First-principles data

| Formula | Symmetry | System | Functional | Remark | Result | measured |
|---|---|---|---|---|---|---|
| Rb2Ge2Si2O7 | P-31m, #162 | - | r2SCAN+rVV10 | - | energy of formation -2.4 eV per atom | - |
| Ir4PtBe7 | P4/mmm, #123 | - | r2SCAN+rVV10 | - | highest plasma frequency of any direction 7.68 eV; difference between the highest and the lowest plasma frequency 4.63 eV | - |
| Mg2BC | P63/mmc, #194 | - | r2SCAN+rVV10 | - | energy of formation 0.1 eV per atom | - |
| CaBe2N2 | P-3m1, #164 | - | HSE06 | - | energy of formation -1.1 eV per atom | - |
| KMgBS3 | P213 | - | r²SCAN | - | energy of formation -1.2 eV per atom | - |
| KBa4P3 | I4/mcm, #140 | - | r2SCAN+rVV10 | - | energy of formation -1.0 eV per atom | - |
| LiThSb | I4/mmm | - | PBEsol | - | phonon-limited resistivity at 300 K along the best direction 31.05 μΩ cm; ratio of the highest to the lowest resistivity by direction 1.23; phonon-limited resistivity at 77 K by Ziman's formula 5.72 μΩ cm; rise of the phonon-limited resistivity with temperature at 300 K 0.36 % per K; Drude lifetime of the electrons at 300 K 15.3 fs; plasma energy in PBEsol 3.10 eV | - |
| 2H-TaS2 | P63/mmc, #194 | - | r2SCAN+rVV10, from the optical spectrum | - | plasma energy of the free electrons 2.31 eV | plasma energy = 2.98 eV (single crystal, in the basal plane, in-plane reflectivity) |
| 2H-CdI2 | P-3m1 | - | r²SCAN | without LO-TO splitting | top optical phonon 134 cm⁻¹ | - |
| PdAs2O6 | P-31m, #162 | - | r²SCAN | - | energy of formation -1.1 eV per atom | - |
| InNb2NCl2 | P-3m1, #164 | - | PBEsol | - | energy of formation -1.0 eV per atom | - |
| BaAl2O4 | P6322 | - | a fit to the RPA's screening (on r2SCAN's bands) | - | inverse range of the screening 1.35 Å⁻¹ | - |
| KClO3 | Pnma | - | HSE06 | - | calculated least direct gap 7.34 eV | KClO3 (P21/m): band gap = 8.0 eV (reflection and photoemission yield spectra) |
| Hf2Zr3Si3B | P63/mcm, #193 | - | r²SCAN | - | energy of formation -0.8 eV per atom | - |
| LaPt2B | P6222, #180 | spin-paired calculation | r²SCAN | - | volume 18 Å³ per atom | LaPt2B (P6222): volume = 17.38 Å³/atom (diffraction) |
| demicheleite-(Cl) (BiSCl) | Pnma | temperature: 300, bands: hse06, carriers: electrons, doping: 19 | strained cells' stresses (r2SCAN+D4) | - | longitudinal modulus, as AMSET was given it 37 GPa | - |
| Ba4ZnTiTa2O12 | P4/mmm, #123 | - | r²SCAN | - | net moment 0.0 μB per atom | - |
| LiYCu2Al2 | Cmmm, #65 | - | r²SCAN | - | resistivity at 300 K of a square wire 8 nm wide in r2SCAN 22.6 μΩ cm | - |
| Li4SrN2 | I41/amd, #141 | - | r2SCAN+rVV10 | - | holes' distance to the next band at their edge 0.20 eV; electrons' least distance to the next band, among the states near their edge 1.25 eV; holes' least distance to the next band, among the states near their edge 0.07 eV; mean mass of the heavier carrier 4.69 mₑ; contrast between the electrons' and the holes' directions 13.3 | - |
| Hf4C3F2 | P-3m1, #164 | - | r2SCAN+rVV10 | - | share of sunlight that a flat surface absorbs 50 %; plasmonic quality −ε1/ε2 at 633 nm 0.44; reflectance at 633 nm 44 %; transmittance of daylight through a film 10 nm thick 63 %; contrast of the reflectance between polarisations at 633 nm 23 points | - |
| Ag2ZnSiS4 | Pc | - | HSE06 | - | calculated least direct gap 3.10 eV | band gap = 3.28 eV (monoclinic, direct) |
| SrCuScS3 | Cmcm, #63 | - | r²SCAN | - | calculated band gap 1.2 eV | band gap = 2.24 eV (powder, diffuse reflectance) |
| SrPtIn | Pnma, #62 | - | r²SCAN | - | width of the hyperbolic range of photon energy 0.00 eV; chroma C* 10; lightness L* 72; redness a* 8; yellowness b* -6; least plasma energy over polarisations 3.41 eV | - |
| Be2GeO4 | P21/c, #14 | temperature: 300, bands: hse06, carriers: electrons, doping: 19 | r2SCAN's bands fitted to HSE06's (with spin-orbit coupling) | - | band gap of the bands used, in HSE06 with spin-orbit coupling 6.41 eV | - |
| TaO(PO4) | P4/nmm, #129 | - | PBE0 | - | volume 12 Å³ per atom | TaO(PO4) (P21/c): volume = 14.08 Å³/atom (diffraction) |
| Chevrel phase NaMo6S8 | - | - | r2SCAN, from the optical spectrum | - | plasma energy of the free electrons 1.84 eV | - |
| Mg2Al2Se4S | P-3m1, #164 | - | PBEsol, with HSE06's band energies | - | momentum relaxation time of holes 13 fs; hole mobility from full matrix elements, along the best axis 39 cm²/(V s); holes' density-of-states mass on HSE06's bands 1.18 mₑ; hole mobility along c, where the crystal is tetragonal, trigonal or hexagonal 0 cm²/(V s); size of the Seebeck coefficient with 10¹⁸ holes per cm³, by that model 430 μV/K; weighted hole mobility, the mobility times the density-of-states mass to the power 3/2 33 cm²/(V s) | - |
| La2Ni2Br | Ama2, #40 | - | phonons alone in r2SCAN, at 300 K | - | mean free path of electrons at 300 K in r2SCAN 2.9 nm | - |
| La2HgS2Br4 | C2/m | temperature: 300 | Boltzmann equation in PET-MAD, on a structure that the potential relaxed and DFT didn't | - | share of the lattice thermal conductivity that is tunnelling between modes at 300 K by the Boltzmann equation in a learned potential 8 %; share of the heat-carrying phonons' scattering that is by four-phonon collisions at 300 K by the Boltzmann equation in a learned potential 7 %; free path beyond which half of the heat is carried at 300 K by the Boltzmann equation in a learned potential 16.3 nm | - |
| BaPb2F6 | I4/mmm, #139 | - | HSE06 | - | calculated band gap 5.5 eV | - |
| AgBr | P63/mmc, #194 | - | r²SCAN | - | static permittivity 13 | AgBr (Fm-3m): static permittivity = 12.2 (298 K, at 1 MHz) |
| NaSc4Se5 | Immm, #71 | - | r2SCAN+rVV10 | - | energy of formation -1.8 eV per atom | - |